* In3GaAs3P (#38): PBEsol shear modulus (Hill average) 30.08 GPa, Young's modulus (Hill average) 77.43 GPa, Poisson's ratio (Hill average) 0.287, Vickers hardness (empirical estimate) 4.542 GPa, longitudinal speed of sound in a polycrystal 4.345 km/s, transverse speed of sound in a polycrystal 2.375 km/s
* lanthanum lutetium selenide LaLuSe3 (#11): MACE-MPA-0+D3(BJ) (machine-learned potential) (remark: doubtful: it relaxed to a cell whose proportions differ from the given one's by over 8%) lowest optical phonon at the zone centre (negative if imaginary) 39.01 cm⁻¹
* Fe-Ni-Ag compound Fe2Ni3Ag3 (#99): EAM (force field) (remark: doubtful: it relaxed to a cell whose proportions differ from the given one's by over 8%) lowest optical phonon at the zone centre (negative if imaginary) 96.13 cm⁻¹
* fcc copper: PBE+D3(BJ) volume 12 Å³/atom [measured: volume 11.81 Å³/atom (diffraction)]
* copper cobalt oxide Cu4CoO3 (#46): PBE+U largest spin moment on one atom 2.540 μB
* Mn3SeO6 (R3): r2SCAN+rVV10 largest spin moment on one atom 4.463 μB
* Ta3W2Ru5 (P2/m), at 16 GPa: PBE longest distance from W to its first shell of neighbours 2.943 Å, change in volume -5.200 %
* WReS3Te (P21/m): r2SCAN+rVV10 lowest optical phonon at the zone centre (negative if imaginary) 20.18 cm⁻¹
* magnesium zinc oxide MgZn5O6 (#8), -1.5% biaxial strain in the (001) plane: PBE longest distance from O to its first shell of neighbours 2.010 Å, strain normal to the (001) plane 1.659 %
* zinc-blende gallium arsenide (#216), -0.8% biaxial strain in the (001) plane: PW91 (remark: without LO-TO splitting) highest zone-center phonon 258 cm-1 [measured: unstrained GaAs (F-43m): highest zone-centre phonon 267.5 cm⁻¹ (zone-centre TO phonon)]
* SnSTe, two-dimensional crystal, on the lattice of MoSTe: revPBE+SOC density of states within about 0.2 eV of the Fermi level 0.614 states/eV per atom
* Pb2SSe (R-3m): rev-vdW-DF2 density 7.825 g/cm³, mean distance to the nearest neighbour 3.013 Å, lattice constant a 4.288 Å, lattice constant c 21.00 Å, shortest distance from Pb to another atom 2.993 Å
* titanium vanadium oxide Ti3VO8 (#71): PBEsol magnetic moment 0.1 μB/atom
* La-Fe-Al compound La2FeAl8 (#123): PBE lattice constant a 4.350 Å, lattice constant c 11.61 Å, density 4.152 g/cm³, mean distance to the nearest neighbour 2.826 Å
* LuScSi2O7 (C2/m), C2 order with 67% unlike pairs: SevenNet-0 (machine-learned potential) (remark: doubtful: a label or description may not fit the structure that was computed) energy relative to the C2 order with 100% unlike pairs 0.671 meV/atom
* yttrium scandium indium nitride YScInN3 (#156): AM05 calculated smallest direct gap 1.995 eV
* platinum nickel silicide PtNiSi (#216), +3% biaxial strain in the (110) plane, other dimensions held: PBEsol mean distance to the nearest neighbour 2.400 Å, shortest distance from Si to its first shell of neighbours 2.396 Å, longest distance from Si to its first shell of neighbours 2.443 Å
* Zn4Se3O (P-43m): HSE06@PBE calculated band gap 1.2 eV
* PdPtCo2O4 (P2/m), +0.75% biaxial strain in the (010) plane: PBE calculated band gap 0.0 eV
* Hg2Cd4Se3Te3 (P3m1): Stillinger-Weber (force field) shear modulus (Hill average) 21.31 GPa, Young's modulus (Hill average) 55.56 GPa, elastic constant C11 76.75 GPa, elastic constant C12 33.75 GPa, elastic constant C13 30.37 GPa, elastic constant C33 81.68 GPa
* B2 lithium auride: PBE density of states within about 0.2 eV of the Fermi level 0.244 states/eV per atom, mean Fermi velocity 10.91 10⁵ m/s, elastic constant C11 54.53 GPa, elastic constant C12 58.57 GPa, elastic constant C44 38.91 GPa
* rhombohedral germanium telluride, -1.5% biaxial strain in the (11-20) plane, other dimensions held: PBE energy relative to the unstrained cell 3.402 meV/atom, mean in-plane stress, positive in tension -1.338 GPa
* rutile titanium dioxide: r2SCAN (remark: without LO-TO splitting) highest zone-center phonon 811 cm-1 [measured: highest zone-centre phonon 826 cm⁻¹ (rutile, single crystal, B2g mode)]
* BN (boron nitride) (#194): GFN1-xTB (tight binding) volume 9 Å³/atom [measured: volume 9.04 Å³/atom (diffraction)]
* ordered Ge0.125Si0.875C (#160), -0.8% biaxial strain in the (0001) plane: PBE volume 11 Å³/atom
* Th-Mn compound ThMn2 (#194), spins ferromagnetic: r2SCAN density of states within about 0.4 eV of the Fermi level 0.951 states/eV per atom, spin polarisation near the Fermi level -6.52 %, largest spin moment on one atom 2.624 μB
* In2Sn5 (C2/m), +2% uniaxial strain along [100]: PBE lattice constant a 4.924 Å, lattice constant b 4.287 Å, lattice constant c 18.73 Å, density 6.926 g/cm³, mean distance to the nearest neighbour 3.255 Å, shortest distance from In to its first shell of neighbours 3.264 Å
* Ge2InSbTe5 (P3m1), +0.8% uniaxial strain along [1-100]: rVV10 density of states within about 0.2 eV of the Fermi level 0.342 states/eV per atom, energy relative to the unstrained cell 0.267 meV/atom, uniaxial stress, positive in tension 0.353 GPa
* Mg2YPO6 (#9): MACE-MPA-0 (machine-learned potential) (remark: without LO-TO splitting) highest zone-center phonon 859 cm-1
* ordered WS0.5Se1.5 (#187): PBE+D3(BJ) volume 19 Å³/atom
* antiperovskite La3InO (#221): WC density of states within about 0.2 eV of the Fermi level 0.620 states/eV per atom
* ordered MgS0.5Se0.5 (#31): HSE06@PBE calculated band gap 3.5 eV